Computed values

HfAl₈C₇ [R3m, no. 160] by DFT-r2SCAN => formation energy from the elements -0.2 eV/atom
Ba₃Sr₉Bi₄I₄Br₈ [P4/mmm, no. 123] by DFT-HSE06 => formation energy from the elements -1.8 eV/atom
Ag₄PbMg₂SnS₈ [P-4, no. 81] by r²SCAN+rVV10 => formation energy from the elements -0.6 eV/atom
Cu3VO4 [I-42m] by r²SCAN+U => formation energy from the elements -1.3 eV/atom
rock-salt CaO [Fm-3m, no. 225] by DFT-r2SCAN => formation energy from the elements -3.2 eV/atom [observed: formation enthalpy -3.29 eV/atom (298 K, Kubaschewski thermochemical tables)]
GdAg14Cd6GaSn6Te14Se14 [P1] by r²SCAN+rVV10 => formation energy from the elements -0.3 eV/atom
La2LuZr5S11 [Cm] by DFT-r2SCAN => formation energy from the elements -2.1 eV/atom
InAl₃Sb₄ [P-4m2, no. 115] by r²SCAN+rVV10 => formation energy from the elements -0.2 eV/atom